ordered Cd0.5Zn0.5S0.75Se0.25 (space group P3m1)
functional: DFT (r2SCAN)
elastic Debye temperature: 255.3 K

PbVO3 (space group P4mm), +2.25% biaxial strain in the (001) plane
functional: DFT-PBEsol
volume: 13.1 Å³/atom
measured: unstrained PbVO3 (P4mm): volume 13.53 Å³/atom (300 K, diffraction)